Calculated properties

1. CdZnSb3I [Cc]: PET-MAD-S 1.6+D3(BJ) (machine-learned potential) (remark: without LO-TO splitting) top optical phonon 199 cm⁻¹
2. Ga2AlNAs2 [I-4m2], (100) surface, 5.7 Å film: PBE mean distance to the nearest neighbour 2.214 Å, distance between the film's outermost nuclei 4.605 Å, shortest distance between two atoms 1.959 Å
3. Ge4NF4Cl [Cm], sheet, 1 layer: LDA (remark: doubtful) hole mass (harmonic mean over directions) 2.096 m_e
4. Co2Cu [P-3m1]: PBEsol lowest optical phonon at the zone centre (negative if imaginary) 105.7 cm⁻¹
5. Zn4S2SeTe [Pm], neutral Zn on the Te site (Zn_{Te}), simulation box of 32 atoms: HSE06@PBE theoretical widest gap near the Fermi level 1.231 eV, theoretical gap between filled and empty levels 1.231 eV
6. AuCu3-type YIn3 [Pm-3m], (111) surface, 10.5 Å thick: PBEsol theoretical band gap 0.00 eV [observed: bulk YIn3 (L1_2, Pm-3m): band gap 0 eV (a metal, no gap)]
7. Na4Li2MnCl8 [I4/mmm]: HSE06 (remark: doubtful: it includes the strain energy of another functional's geometry) energy of mixing from Na6MnCl8 and Li6MnCl8 in the Fm-3m structure 21.93 meV/atom
8. Ta3WN4 [P-6m2], Mo substitutional on Ta (Mo_{Ta}) (site 2 of 2), 1 of 12 replaced: LAK density of states within about 0.4 eV of the Fermi level 0.303 states/eV per atom
9. CaSiTe3 [R3m], 2D sheet, 1L: optB88-vdW density of states within about 0.2 eV of the Fermi level 0.708 states/eV per atom
10. Mo2S3Se [C2/m]: PBE+D3(BJ) lattice constant a 25.13 Å, lattice constant b 3.179 Å, lattice constant c 5.502 Å, density 5.674 g/cm³, mean distance to the nearest neighbour 2.419 Å, β of the conventional cell 102.2 °
11. HfGe2SiO8 [Cmmm], neutral O vacancy (V_{O}) (next to 1 Ge, 1 Hf and 1 Si), 24-atom supercell, elemental reference states: PBEsol defect formation energy 4.61 eV
12. SnGe9 [Cm], neutral Ge vacancy (V_{Ge}) (site 5 of 9), simulation box of 30 atoms: PBEsol mean outward shift of the defect site's first shell of neighbours -0.349 Å, largest shift of a host atom 0.404 Å
13. Ga4Al4P7As [P3m1]: WC theoretical widest gap near the Fermi level 1.042 eV, theoretical gap between filled and empty levels 1.042 eV
14. GaTe, sheet: LAK electron affinity 3.50 eV
15. CsI3 [Pnma], (010) surface, 10.2 Å thick: LDA electron affinity 4.13 eV
16. hexagonal CsMgCl3 [P6_3/mmc], neutral Cs vacancy (V_{Cs}), simulation box of 30 atoms: PBE (remark: doubtful: the moment doesn't fit the electron count, so bands are partly filled on this k-mesh) theoretical widest gap near the Fermi level 5.207 eV, theoretical gap between filled and empty levels 0.000 eV [observed: undoped CsMgCl3 (P63/mmc): band gap 8.5 eV]
17. Pt3CuAl4 [R3], neutral Al vacancy (V_{Al}) (next to 2 Cu and 5 Pt), simulation box of 32 atoms: r²SCAN+SOC (remark: doubtful) density of states within about 0.4 eV of the Fermi level 0.152 states/eV per atom
18. ScZnAlO4 [R3m]: LDA (remark: without LO-TO splitting) top optical phonon 716 cm⁻¹
19. TaPtAl2 [Pmc21], (010) surface, 5.7 Å film: PBEsol mean distance to the nearest neighbour 2.596 Å, distance between the film's outermost nuclei 4.009 Å, shortest distance between two atoms 2.538 Å
20. Cd3HgZnTe5 [P1]: PET-OMAD-S (machine-learned potential) bulk modulus 42 GPa
21. CsPt2Se3 [R-3m], As substituting for Se, 1 in 12: LDA lattice constant a 7.424 Å, lattice constant c 20.36 Å, mean distance from the doped site to its 3 nearest neighbours 2.406 Å, change in volume per atom 0.402 %
22. SrCaBr4 [R-3m]: MACE-MPA-0 (machine-learned potential) volume 32.5 Å³ per atom
23. Ta2O5 [Cmmm], (110) surface, 3.7 Å thick: PBE theoretical band gap 2.84 eV [observed: bulk Ta2O5 (phase not stated): band gap 4.0 eV (approximate)]
24. NbWTe4 [Cm]: PBE (remark: doubtful: it includes the strain energy of another functional's geometry) energy of formation -0.14 eV per atom